Simulation summary

Crystal  Space group  experiment  Functional  Remark  Result
Ni₃₁Li₂O₃₂  P3̄m1  -  r2SCAN+U  -  theoretical smallest direct band-gap energy Eg,dir 3.53 eV
RaO₂  I4/mmm  -  HSE06  -  theoretical smallest direct band-gap energy Eg,dir 4.07 eV
MgLiKTe₂  I4̄m2  -  HSE06  -  theoretical smallest direct band-gap energy Eg,dir 3.15 eV
Rh₄In₃Li₂NaF₂₄  R3̄  -  HSE06  -  theoretical smallest direct band-gap energy Eg,dir 3.44 eV
Sn₄AlCu₃Ir₂Hf₅  Imm2  -  HSE06  -  theoretical smallest direct band-gap energy Eg,dir 0.38 eV; theoretical Eg^SOC 0.36 eV
PbBaTe₂  R3̄m  -  HSEsol  -  theoretical smallest direct band-gap energy Eg,dir 2.16 eV; density 6.59 g cm⁻³; energy relative to competing phases 35 meV per atom
Be2NiMnAl2O8  P21/m  -  r2SCAN+U  -  theoretical smallest direct band-gap energy Eg,dir 1.57 eV
MoYO₃  Pnma  -  r2SCAN+U+rVV10  -  theoretical smallest direct band-gap energy Eg,dir 3.10 eV
inverse spinel magnesium orthostannate  Imma  -  HSE06  -  theoretical smallest direct band-gap energy Eg,dir 4.48 eV; theoretical Eg^SOC 4.48 eV
Al₆Ba₄O₁₃  R32  -  HSE06  -  theoretical smallest direct band-gap energy Eg,dir 5.13 eV
InS (indium(II) sulfide)  P6₃/mmc  InS (Pnnm): smallest direct gap 2.44 eV (single crystal, 300 K, optical measurements); InS (β, orthorhombic, Pnnm): band gap 2.07 eV (indirect)  HSE06  -  theoretical smallest direct band-gap energy Eg,dir 1.70 eV; theoretical Eg^SOC 1.70 eV
AlInNiBr₆  P2₁/m  -  HSE06  -  theoretical smallest direct band-gap energy Eg,dir 3.22 eV; theoretical Eg^SOC 3.00 eV
Y3Al3V2O12  Ia-3d  -  HSE06  -  theoretical smallest direct band-gap energy Eg,dir 3.23 eV; density 4.73 g cm⁻³; energy relative to competing phases -11 meV per atom
SnAl₃MgN₅  I4̄  -  HSE06  -  theoretical smallest direct band-gap energy Eg,dir 2.60 eV
rock-salt praseodymium(III) nitride  -  smallest direct gap 1.03 eV (optical absorption edge)  r2SCAN  4f levels left out  theoretical smallest direct band-gap energy Eg,dir 0.15 eV
1:2 ordered perovskite barium nickel niobate  -  -  HSE06  -  theoretical smallest direct band-gap energy Eg,dir 4.47 eV
BiSbClF₇  P1̄  -  HSE06  -  theoretical smallest direct band-gap energy Eg,dir 4.96 eV; theoretical Eg^SOC 4.53 eV; density 4.77 g cm⁻³; energy relative to competing phases 5 meV per atom
SrB₅C₂N₂H₃  Pc  -  HSE06  -  theoretical smallest direct band-gap energy Eg,dir 3.23 eV; theoretical Eg^SOC 3.05 eV; density 2.65 g cm⁻³; energy relative to competing phases 42 meV per atom
Ruddlesden-Popper Sr2TiO4  I4/mmm  band gap 3.33 eV (Ruddlesden-Popper n=1 layered perovskite, tetragonal, powder, UV-Vis diffuse reflectance), density 4.7 g/cm³  r2SCANh  -  theoretical smallest direct band-gap energy Eg,dir 3.47 eV; theoretical Eg^SOC 3.29 eV; density 5.05 g cm⁻³; energy relative to competing phases -11 meV per atom
MgAs₂O₆  P3̄1m  -  HSE06  -  theoretical smallest direct band-gap energy Eg,dir 5.45 eV; theoretical Eg^SOC 5.34 eV
RaZn3O4  P3121  -  HSE06  -  theoretical smallest direct band-gap energy Eg,dir 2.83 eV; theoretical Eg^SOC 2.73 eV
Mg₄As₂Te  R3̄m  -  HSE06+D3  -  theoretical smallest direct band-gap energy Eg,dir 2.33 eV; theoretical Eg^SOC 1.30 eV; density 4.17 g cm⁻³; energy relative to competing phases 5 meV per atom
CaEr₂S₄ (calcium erbium sulfide)  Pnma  -  HSE06  4f levels left out  theoretical smallest direct band-gap energy Eg,dir 2.42 eV
Ca2MgWO6  P21/c  -  HSE06  -  theoretical smallest direct band-gap energy Eg,dir 5.05 eV; density 5.52 g cm⁻³; energy relative to competing phases -7 meV per atom